Calculated properties

When Al₄Ni₃Rh (P4/mmm) is calculated with r2SCAN meta-GGA, the V/N is 12 Å³/atom.
When FeNb₈ (Fmmm) (at 2 GPa) is calculated with HSE06 hybrid DFT, the V/N is 17 Å³/atom.
Experiment gives CrPt3 (Pm-3m) a volume of 14.52 Å³/atom (diffraction). We ran vdW-DF-cx on L12 CrPt₃ (Pm3̄m) and found that its V/N is 14 Å³/atom.
When AuIn₄La₁₂Pd (P6̄2m) (ε_biax = -1.5% in the (0001) plane) is calculated with HSE06 hybrid DFT, the V/N is 32 Å³/atom.
We ran DFT (PBEsol) on Cl₆IrLiTl (P312) and found that its V/N is 24 Å³/atom.
We ran r²SCAN+D3(BJ) on LuS₄Ta (P2/m) and found that its V/N is 22 Å³/atom.
We ran DFT (PBEsol) on CaO₈P₂Ti (C2/m) and found that its V/N is 12 Å³/atom.
We ran HSE06+D3 on ordered Sb₂S₁.₅SeTe₀.₅ (P3m1) (-0.75% [11̄00] uniaxial strain) and found that its V/N is 27 Å³/atom.
We ran MS0 on Al₃As₂In₃P₄ (P3m1) (ε_biax = +3% in the (0001) plane) and found that its V/N is 25 Å³/atom.
When HfO₆SiZn₂ (R3) is calculated with DFT (PBEsol), the V/N is 10 Å³/atom.
When PtGe2 (Pnnm) is measured, the volume is 17.39 Å³/atom (diffraction). We ran TPSS on platinum digermanide (Pnnm) and found that its V/N is 18 Å³/atom.
When Pb₂S₄SeZn₃ (I4̄m2) is calculated with SevenNet-l3i5+D3(BJ) (machine-learned potential), the V/N is 25 Å³/atom.
We ran DFT (PBEsol) on ordered Hf₂.₅Ti₀.₅C₂N (C2/m) and found that its V/N is 12 Å³/atom.
We ran N12 on Hf₂InV (P4/mmm) (ε_biax = +1% in the (001) plane) and found that its V/N is 19 Å³/atom.
When Al₂Ir₃Sr (P6/mmm) is calculated with r2SCAN meta-GGA, the V/N is 18 Å³/atom.
Experimentally, unstrained InNSc3 (Pm-3m) has a volume of 17.60 Å³/atom (diffraction). When antiperovskite InNSc₃ (Pm3̄m) (+1.5% [001] uniaxial strain) is calculated with mBEEF, the V/N is 18 Å³/atom.
We ran MACE-MPA-0 (machine-learned potential) on CuP₂Si (Ima2) and found that its V/N is 18 Å³/atom.
We ran DFT (PBEsol) on Hf2ZnAl (Pmmm) and found that its V/N is 18 Å³/atom.
When AuRhSe₂ (P6₃/mmc) is calculated with r2SCAN meta-GGA, the V/N is 22 Å³/atom.
We ran r²SCAN+SOC on BaHgZn2 (R3m) and found that its V/N is 26 Å³/atom.
We ran PET-OMat-S (machine-learned potential) on SrMgSi4 (P6/mmm) and found that its V/N is 20 Å³/atom.
We ran DFT (PBEsol) on Hf2W3Ni (C2) (at 8 GPa) and found that its V/N is 16 Å³/atom.
We ran PET-OMat-S (machine-learned potential) on Sn₂SrTe₃ (P3̄m1) and found that its V/N is 35 Å³/atom.
We ran r2SCAN meta-GGA on Pd6CuAuIn2 (P-1) (+0.8% biaxial strain in the (001) plane) and found that its V/N is 16 Å³/atom.